Benchmark for Sr2Ru7B8 (P42/m)

Volume. Calculations give 12.39 Å³/atom with DFT-r2SCAN. Experiment gives 12.40 Å³/atom (diffraction).